Formula  Symmetry  Case  measured  Method  Remark  Result
hexagonal SrIn₅  P6/mmm  -  -  HSE06 hybrid DFT  doubtful: it includes the strain energy of another functional's geometry  formation energy -0.25 eV/atom
SrCa2Zn  P4/mmm  -  -  GGA-PBEsol  without LO-TO splitting  highest zone-center phonon frequency 165 cm-1
cubic YGaF₆  Fm3̄m  -  -  PET-MAD-S 1.6 (machine-learned potential)  -  volume 16.7 Å³/atom
SrRh3Ga2  P6/mmm  -  -  rev-vdW-DF2  -  bulk modulus 129 GPa
In5Sn  C2/m  -  -  SevenNet-l3i5 (machine-learned potential)  -  volume 27.7 Å³/atom
monoclinic La₄AsPI₄  C2/m  on the lattice of La4AsPBr4  -  r²SCAN+D3(BJ)  -  lowest optical phonon at the zone centre (negative if imaginary) 57.59 cm⁻¹
orthorhombic SrNi₂Si₂N  Fmmm  -  -  PBEsol+DMFT  -  theoretical band gap 0.00 eV
hexagonal gallium(II) sulfide  -  +3.6% shear strain between [1-100] and [0001]  unstrained GaS (P63/mmc): smallest direct gap = 2.92 eV (modulated reflectance at room temperature)  evGW0@r²SCAN  -  theoretical smallest direct gap 3.363 eV
hexagonal RbAgS  P6̄m2  -  -  SCAN+rVV10  -  formation energy -0.80 eV/atom
Cu3VS3Se  R3m  -  -  WC  -  theoretical smallest direct gap 1.343 eV
shirokshinite (KNaMg₂Si₄O₁₀F₂)  -  -4.5% uniaxial strain along [100], other dimensions held  -  r2SCAN meta-GGA  -  theoretical smallest direct gap 6.277 eV
tetragonal NiLi₃  P4/mmm  -  -  HSE06 hybrid DFT  doubtful: it relaxed to a cell whose proportions differ from the given one's by over 8%  bulk modulus 27 GPa
trigonal HgCd₃STe₃  P3m1  -  -  MACE-MPA-0 (machine-learned potential)  without LO-TO splitting  highest zone-center phonon frequency 237 cm-1
tetragonal Sr₂TiSnO₆  I4/m  -  -  GGA-PBEsol  doubtful  birefringence (extraordinary less ordinary index) 0.019
TiMoRu3Ir3  P4mm  on the lattice of TiMoRu3Ni3  -  HSEsol+SOC  -  theoretical band gap 0.00 eV
cubic CaAlF₆  Fm3̄m  +1.5% uniaxial strain along [111]  -  PET-MAD-S 1.6 (machine-learned potential)  -  volume 16.5 Å³/atom
rhombohedral Zr₃ON  R32  -  -  HSE12  -  density of states within about 0.2 eV of the Fermi level 0.297 states/eV per atom
NiTa  P4/nmm  -  -  GGA-PBEsol  -  lowest optical phonon at the zone centre (negative if imaginary) 140.8 cm⁻¹
trigonal TiZr₂S₃Se₃  P3m1  -  -  SCAN  doubtful  mean electron effective mass 0.88 m_e
rhombohedral HgZn₃Se₂Te₂  R3m  -1% uniaxial strain along [1-100]  -  CAM-B3LYP+SOC  -  theoretical smallest direct gap 2.411 eV; energy relative to the unstrained cell 0.567 meV/atom; uniaxial stress, positive in tension -0.674 GPa
ScPdPtSn  F-43m  -  -  HSE12s+SOC  -  volume 17.5 Å³/atom
tetragonal TaNbRu₄Ni₂  I4/mmm  -  -  GGA-PBEsol  -  volume 13.5 Å³/atom
rhombohedral MgZn₄S₂Se₃  R3m  -  -  r2SCAN meta-GGA  -  lattice constant a 3.967 Å; lattice constant c 48.63 Å; density 4.411 g/cm³; mean distance to the nearest neighbour 2.399 Å
orthorhombic CaMg₂Se₃  Immm  -  -  GGA-PBEsol  -  static dielectric constant 18.4